Task: estimate the PBEsol result for NaCdI₃ in R3̄ (under biaxial strain of +1% in the (0001) plane).
Answer: energy difference ΔE with respect to the unstrained lattice 0.551 meV/atom and average of the two in-plane principal stresses (tension taken as positive) 0.304 GPa

Task: estimate the PBEsol result for Y₂Si₂O₇ in Fd3̄m (uniaxially strained by +1% along [110]).
Answer: cell volume per atom 10.1 Å³/atom
Experimentally, unstrained Y2Si2O7 (C2/m) has a volume of 12.91 Å³/atom (100 K, diffraction).